Simulation summary

When KScTi2O6 in Pmm2, no. 25 is calculated with SevenNet-l3i5 (machine-learned potential) (remark: without LO-TO splitting), the highest Γ-point phonon frequency is 763 cm-1.
We ran SevenNet-l3i5 (machine-learned potential) on Sc2AlN3 in P-3m1 (at 3 GPa) (remark: without LO-TO splitting) and found that its highest Γ-point phonon frequency is 799 cm-1.
When Li3PS4 in I-42m is calculated with PET-OMat-S (machine-learned potential) (remark: without LO-TO splitting), the highest Γ-point phonon frequency is 518 cm-1.
When Fe2CoPt3Ni2 in Pmm2, no. 25 is calculated with MACE-MPA-0 (machine-learned potential) (remark: without LO-TO splitting), the highest Γ-point phonon frequency is 233 cm-1.
When cubic ZrC is calculated with DFT (LDA) (remark: without LO-TO splitting), the highest Γ-point phonon frequency is 446 cm-1. In the lab, it shows a zone-centre TO phonon of 13 THz, or 434 cm⁻¹ (zone-centre optical mode, TO and LO not distinguished).
When ordered PbS0.25Se0.25Te0.5 in Pmm2, no. 25 is calculated with GFN1-xTB (tight binding) (remark: without LO-TO splitting), the highest Γ-point phonon frequency is 233 cm-1.
When ordered Mg0.75Zn0.25S in Pm-3m, no. 221 (under biaxial strain of -0.75% in the (001) plane) is calculated with DFT-PBE (remark: without LO-TO splitting), the highest Γ-point phonon frequency is 318 cm-1.
We ran DFT-r2SCAN on In2O in Pn-3m, no. 224 (remark: without LO-TO splitting) and found that its highest Γ-point phonon frequency is 324 cm-1.
When NiSi in Pmmn, no. 59 (under biaxial strain of -0.75% in the (001) plane) is calculated with PET-OMat-S (machine-learned potential) (remark: without LO-TO splitting), the highest Γ-point phonon frequency is 414 cm-1. Measurements on NiSi (Pnma) find a highest zone-centre phonon of 398 cm⁻¹ (film, Raman scattering at room temperature).
We ran MACE-MPA-0 (machine-learned potential) on Fe2CoAl in P4/mmm, no. 123 (remark: doubtful: it relaxed to a cell whose proportions differ from the given one's by over 8%; without LO-TO splitting) and found that its highest Γ-point phonon frequency is 293 cm-1.
We ran PET-OMat-S (machine-learned potential) on Ta2Ag in I4/mcm (remark: without LO-TO splitting) and found that its highest Γ-point phonon frequency is 302 cm-1.
We ran GFN1-xTB (tight binding) on Ge15C in Amm2 (remark: without LO-TO splitting) and found that its highest Γ-point phonon frequency is 428 cm-1.
When HfZrO3Se in Pmm2 is calculated with DFT-PBEsol (remark: without LO-TO splitting), the highest Γ-point phonon frequency is 609 cm-1.
When cinnabar-type HgTe is calculated with rev-vdW-DF2 (remark: without LO-TO splitting), the highest Γ-point phonon frequency is 159 cm-1. As measured, HgTe (zinc blende, F-43m) has a highest zone-centre phonon of 116 cm⁻¹ (film, 1.5 K, resonant Raman scattering).
When wurtzite AlN (under biaxial strain of -1.6% in the (0001) plane) is calculated with AM05 (remark: without LO-TO splitting), the highest Γ-point phonon frequency is 731 cm-1. Experiment gives AlN (F-43m) a highest zone-centre phonon of 646 cm⁻¹ (film, infrared spectroscopic ellipsometry).
When K5Sr2Bi3 in I4/mmm is calculated with DFT-PBEsol (remark: without LO-TO splitting), the highest Γ-point phonon frequency is 126 cm-1.
We ran Stillinger-Weber (force field) on ordered Cd0.5Hg0.5S in P3m1, no. 156 (under biaxial strain of -1.2% in the (10-10) plane) (remark: without LO-TO splitting) and found that its highest Γ-point phonon frequency is 375 cm-1.
We ran PET-MAD-S 1.6 (machine-learned potential) on SbVC2 in P63mc (remark: without LO-TO splitting) and found that its highest Γ-point phonon frequency is 632 cm-1.
We ran rigid-ion Morse (force field) on rutile SnO2 in P42/mnm (-1% biaxial strain in the (001) plane) (remark: without LO-TO splitting) and found that its highest Γ-point phonon frequency is 881 cm-1. Experiment gives unstrained SnO2 (rutile, P42/mnm) a highest zone-centre phonon of 777 cm⁻¹ (single crystal, B2g mode).
When BaAlGe in P-6m2, no. 187 is calculated with PBEsol+D3(BJ) (remark: without LO-TO splitting), the highest Γ-point phonon frequency is 357 cm-1.
When Sb2AlAs3 in P3m1, no. 156 is calculated with PET-OMat-S (machine-learned potential) (remark: without LO-TO splitting), the highest Γ-point phonon frequency is 375 cm-1.
We ran PET-MAD-S 1.6 (machine-learned potential) on ordered Sc0.6In0.4N in I4/mmm, no. 139 (biaxially strained by +1.5% in the (001) plane, cell otherwise fixed) (remark: without LO-TO splitting) and found that its highest Γ-point phonon frequency is 615 cm-1.
We ran MACE-MPA-0 (machine-learned potential) on Nb2CSb in P6_3/mmc, no. 194 (using the Nb2CAs cell parameters) (remark: without LO-TO splitting) and found that its highest Γ-point phonon frequency is 637 cm-1.
We ran DFT-PBE on a sheet of GaS (+4.8% biaxial strain in its plane) (remark: without LO-TO splitting) and found that its highest Γ-point phonon frequency is 324 cm-1.
We ran DFT-PBE on a 2D sheet of ordered GaTe0.5Se0.5 (remark: without LO-TO splitting) and found that its highest Γ-point phonon frequency is 284 cm-1.
We ran Tersoff (force field) on wurtzite GaN (under biaxial strain of -1.5% in the (0001) plane) (remark: without LO-TO splitting) and found that its highest Γ-point phonon frequency is 813 cm-1. Experimentally, unstrained GaN (P63mc) has a highest zone-centre phonon of 692 cm⁻¹ (300 K, inelastic x-ray scattering).
When Ba3Ge2 in P4_32_12, no. 96 is calculated with PBE+D3(BJ) (remark: without LO-TO splitting), the highest Γ-point phonon frequency is 178 cm-1.
When AlCu in Pmmn (+1.2% biaxial strain in the (010) plane) is calculated with DFT-PBE (remark: without LO-TO splitting), the highest Γ-point phonon frequency is 324 cm-1.
When PbCdI4 in P3m1 (+3.6% biaxial strain in the (0001) plane) is calculated with PET-OMAD-S+D3(BJ) (machine-learned potential) (remark: without LO-TO splitting), the highest Γ-point phonon frequency is 129 cm-1.
We ran PET-OMat-S+D3(BJ) (machine-learned potential) on CuPt-ordered In2PAs in R3m (remark: without LO-TO splitting) and found that its highest Γ-point phonon frequency is 301 cm-1.
When ordered PbHf0.5Ti0.5O3 in P4/mmm, no. 123 (at a pressure of 5 GPa) is calculated with DFT-PBE (remark: without LO-TO splitting), the highest Γ-point phonon frequency is 753 cm-1.
When GeSi3 in P3m1 (+1.5% biaxial strain in the (0001) plane) is calculated with DFT-r2SCAN (remark: without LO-TO splitting), the highest Γ-point phonon frequency is 482 cm-1. In experiments on Si0.75Ge0.25 (diamond-type random alloy, Fd-3m), the highest zone-centre phonon is 502 cm⁻¹ (film, 300 K, Raman scattering).